First-principles data

We ran DFT-PBEsol on Ni₂FeMgC [P4/mmm] (-1.5% strain applied along the [100] axis) and found that its unit-cell edge length c is 3.713 Å, its crystal density is 6.626 g/cm³, its average nearest-neighbor distance ⟨d_NN⟩ is 2.021 Å, its minimum first-shell coordination distance d_min of Mg is 2.630 Å, its longest center-to-vertex distance in the Mg coordination polyhedron is 2.660 Å and its average lateral strain is 0.308 %. Measurements on unstrained SnCs2Cl2I2 (I4/mmm) find a = 5.59, b = 5.59, c = 18.898 Å (single crystal, 293 K, single-crystal X-ray diffraction). When SnCs₂Cl₂I₂ [I4/mmm] (-0.8% (100) biaxial strain) is calculated with DFT-HSE06, the unit-cell edge length c is 19.18 Å, the crystal density is 3.882 g/cm³, the average nearest-neighbor distance ⟨d_NN⟩ is 3.184 Å, the minimum first-shell coordination distance d_min of Sn is 2.796 Å, the longest center-to-vertex distance in the Sn coordination polyhedron is 2.828 Å and the out-of-plane strain ε_⊥ for the (100) orientation is 0.339 %. When In₆As₅N [P31m] (-1% (101̄0) biaxial strain) is calculated with DFT-r2SCAN, the unit-cell edge length c is 6.778 Å, the crystal density is 5.842 g/cm³, the average nearest-neighbor distance ⟨d_NN⟩ is 2.432 Å, the minimum first-shell coordination distance d_min of As is 2.590 Å, the longest center-to-vertex distance in the As coordination polyhedron is 2.695 Å and the out-of-plane strain ε_⊥ for the (101̄0) orientation is 0.854 %. As measured, unstrained Lu2C3N6 (R-3c) has a = 6.267, c = 29.367 Å (293 K, diffraction). When Lu₂C₃N₆ [R3̄c] (+0.8% strain applied along the [11̄00] axis) is calculated with DFT-r2SCAN, the unit-cell edge length c is 29.43 Å, the crystal density is 4.658 g/cm³, the average nearest-neighbor distance ⟨d_NN⟩ is 1.413 Å, the minimum first-shell coordination distance d_min of N is 1.221 Å, the longest center-to-vertex distance in the N coordination polyhedron is 1.222 Å and the average lateral strain is -0.260 %. We ran DFT-r2SCAN on ordered HfSi₁.₅Ge₀.₅C₂ [R3m] (external pressure of 6 GPa) (remark: doubtful: two programs disagree under PBEsol) and found that its unit-cell edge length c is 42.17 Å. Measurements on unstrained CdSnO3 (ilmenite, R-3) find a = 5.453, c = 14.96 Å (298 K). Measurements on unstrained CdSnO3 (perovskite type, Pnma) find a density of 7.615 g/cm³ (X-ray cell volume). When ilmenite CdSnO3 [R-3] (+2.4% biaxial strain in the (10-10) plane) is calculated with DFT-r2SCAN, the unit-cell edge length c is 15.38 Å, the crystal density is 6.943 g/cm³, the average nearest-neighbor distance ⟨d_NN⟩ is 2.095 Å, the minimum first-shell coordination distance d_min of Cd is 2.232 Å, the longest center-to-vertex distance in the Cd coordination polyhedron is 2.546 Å and the out-of-plane strain ε_⊥ for the (101̄0) orientation is -2.074 %. We ran DFT-r2SCAN on CoTlF₆ [R3̄] and found that its unit-cell edge length c is 14.23 Å, its crystal density is 5.832 g/cm³ and its average nearest-neighbor distance ⟨d_NN⟩ is 1.941 Å. Experiment gives unstrained Bi2O2Se (I4/mmm) a = 3.891, c = 12.213 Å (diffraction). When bismuth oxyselenide [I4/mmm] (-1% strain applied along the [100] axis) is calculated with DFT-r2SCAN, the unit-cell edge length c is 12.31 Å, the crystal density is 9.473 g/cm³, the average nearest-neighbor distance ⟨d_NN⟩ is 2.505 Å, the minimum first-shell coordination distance d_min of O is 2.309 Å, the longest center-to-vertex distance in the O coordination polyhedron is 2.321 Å and the average lateral strain is 0.314 %. Measurements on unstrained AgAlO2 (3-layer polytype, R-3m) find a = 2.887, c = 18.316 Å (powder XRD). We ran DFT-r2SCAN on delafossite AgAlO2 [R-3m] (-1.5% uniaxial strain along [1-100]) and found that its unit-cell edge length c is 18.41 Å, its crystal density is 6.358 g/cm³, its average nearest-neighbor distance ⟨d_NN⟩ is 1.950 Å, its minimum first-shell coordination distance d_min of O is 1.897 Å, its longest center-to-vertex distance in the O coordination polyhedron is 2.110 Å and its average lateral strain is 0.281 %. Experiment gives unstrained BiY2O2 (ThCr2Si2 type, I4/mmm) a = 3.873, c = 13.278 Å (polycrystal, nominal O content x = 2.0, excess interstitial O, powder XRD Rietveld). When BiY₂O₂ [I4/mmm] (+1.2% (100) biaxial strain) is calculated with DFT-r2SCAN, the unit-cell edge length c is 13.65 Å, the crystal density is 6.804 g/cm³, the average nearest-neighbor distance ⟨d_NN⟩ is 2.490 Å, the minimum first-shell coordination distance d_min of Y is 2.218 Å, the longest center-to-vertex distance in the Y coordination polyhedron is 2.239 Å and the out-of-plane strain ε_⊥ for the (100) orientation is -1.152 %. As measured, unstrained CuScO2 (3-layer polytype, R-3m) has a = 3.216, c = 17.089 Å (diffraction). We ran DFT-r2SCAN on delafossite CuScO₂ [R3̄m] (-2.4% strain applied along the [11̄00] axis) and found that its unit-cell edge length c is 17.12 Å, its crystal density is 4.651 g/cm³, its average nearest-neighbor distance ⟨d_NN⟩ is 1.891 Å, its minimum first-shell coordination distance d_min of O is 1.823 Å, its longest center-to-vertex distance in the O coordination polyhedron is 1.823 Å and its average lateral strain is 0.544 %. We ran r2SCAN+rVV10 on SnC₂N₂Se₂ [P1̄] (remark: doubtful: two programs disagree under rVV10) and found that its unit-cell edge length c is 10.40 Å. When SrBaSeSO₈ [P3m1] (-1% (101̄0) biaxial strain) is calculated with DFT-r2SCAN, the unit-cell edge length c is 7.955 Å, the crystal density is 3.634 g/cm³, the average nearest-neighbor distance ⟨d_NN⟩ is 1.735 Å, the minimum first-shell coordination distance d_min of Se is 1.638 Å, the longest center-to-vertex distance in the Se coordination polyhedron is 1.642 Å and the out-of-plane strain ε_⊥ for the (101̄0) orientation is 1.207 %. When Bi₂S₂Se [R3̄m] (-0.8% strain applied along the [11̄00] axis) is calculated with r2SCAN+D3(BJ), the unit-cell edge length c is 28.50 Å, the crystal density is 6.898 g/cm³, the average nearest-neighbor distance ⟨d_NN⟩ is 2.792 Å, the minimum first-shell coordination distance d_min of S is 2.725 Å, the longest center-to-vertex distance in the S coordination polyhedron is 2.732 Å and the average lateral strain is 0.268 %. In experiments on unstrained Ti (hcp, P63/mmc), a = 2.95, c = 4.69 Å (293 K, derived from rounded cell volume and c/a). In experiments on unstrained Ti (α, hexagonal, P63/mmc), the density is 4.5 g/cm³. When alpha-titanium [P6₃/mmc] (+2.4% (101̄0) biaxial strain) is calculated with DFT-r2SCAN, the unit-cell edge length c is 4.745 Å, the crystal density is 4.468 g/cm³, the average nearest-neighbor distance ⟨d_NN⟩ is 2.910 Å, the minimum first-shell coordination distance d_min of Ti is 2.910 Å, the longest center-to-vertex distance in the Ti coordination polyhedron is 3.007 Å and the out-of-plane strain ε_⊥ for the (101̄0) orientation is -1.925 %. We ran DFT-r2SCAN on Cu₈SF₆ [R3̄] (remark: doubtful: two programs disagree under PBEsol) and found that its unit-cell edge length c is 10.33 Å. When MgCaPH [R3̄m] (-1% (112̄0) biaxial strain) is calculated with DFT-HSE06, the unit-cell edge length c is 28.87 Å, the crystal density is 2.189 g/cm³, the average nearest-neighbor distance ⟨d_NN⟩ is 2.250 Å, the minimum first-shell coordination distance d_min of P is 2.505 Å, the longest center-to-vertex distance in the P coordination polyhedron is 2.514 Å and the out-of-plane strain ε_⊥ for the (112̄0) orientation is 0.553 %. When ZnCuPtBa [R3m] is calculated with DFT-r2SCAN (remark: doubtful: two programs disagree under PBEsol), the unit-cell edge length c is 16.55 Å. We ran DFT-HSE06 on gallium vanadate [I4̄] (external pressure of 4 GPa) and found that its unit-cell edge length c is 8.187 Å, its crystal density is 3.395 g/cm³, its average nearest-neighbor distance ⟨d_NN⟩ is 1.714 Å, its minimum first-shell coordination distance d_min of V is 1.693 Å, its longest center-to-vertex distance in the V coordination polyhedron is 1.693 Å and its ΔV/V is -27.59 %. We ran DFT-PBEsol on Rb2InBiI6 [R-3] (-1.2% biaxial strain in the (11-20) plane) and found that its unit-cell edge length c is 20.66 Å, its crystal density is 4.548 g/cm³, its average nearest-neighbor distance ⟨d_NN⟩ is 3.202 Å, its minimum first-shell coordination distance d_min of Rb is 3.673 Å, its longest center-to-vertex distance in the Rb coordination polyhedron is 3.859 Å and its out-of-plane strain ε_⊥ for the (112̄0) orientation is 1.308 %. When ordered In₀.₅Ga₀.₅P₀.₅As₀.₅ [P3m1] (-0.8% (101̄0) biaxial strain) is calculated with DFT-r2SCAN, the unit-cell edge length c is 20.07 Å, the crystal density is 5.023 g/cm³, the average nearest-neighbor distance ⟨d_NN⟩ is 2.459 Å, the minimum first-shell coordination distance d_min of P is 2.358 Å, the longest center-to-vertex distance in the P coordination polyhedron is 2.552 Å and the out-of-plane strain ε_⊥ for the (101̄0) orientation is 0.524 %. As measured, unstrained FeNi (tetrataenite, P4/mmm) has a density of 8.275 g/cm³ (calculated from cell). As measured, unstrained FeNi (tetrataenite, tetraauricupride type, P4/mmm) has a = 2.533, c = 3.582 Å (primitive tetragonal cell, Z=1). When L10 FeNi (+3% strain applied along the [100] axis) is calculated with DFT-r2SCAN, the unit-cell edge length c is 3.474 Å, the crystal density is 8.407 g/cm³, the average nearest-neighbor distance ⟨d_NN⟩ is 2.505 Å, the minimum first-shell coordination distance d_min of Fe is 2.505 Å and the longest center-to-vertex distance in the Fe coordination polyhedron is 2.592 Å. When MnLaSbO₆ [P312] (-1% (101̄0) biaxial strain) is calculated with DFT-HSE06, the unit-cell edge length c is 5.163 Å, the crystal density is 5.860 g/cm³, the average nearest-neighbor distance ⟨d_NN⟩ is 1.961 Å, the minimum first-shell coordination distance d_min of La is 2.425 Å, the longest center-to-vertex distance in the La coordination polyhedron is 2.448 Å and the out-of-plane strain ε_⊥ for the (101̄0) orientation is 0.831 %. As measured, unstrained ZnGeAs2 (chalcopyrite, I-42d) has a = 5.67, c = 11.14 Å and a density of 5.32 g/cm³. We ran DFT-HSE06 on chalcopyrite zinc germanium arsenide (-3% strain applied along the [100] axis) and found that its unit-cell edge length c is 11.33 Å, its crystal density is 5.304 g/cm³, its average nearest-neighbor distance ⟨d_NN⟩ is 2.441 Å, its minimum first-shell coordination distance d_min of Zn is 2.456 Å, its longest center-to-vertex distance in the Zn coordination polyhedron is 2.458 Å and its average lateral strain is 0.971 %.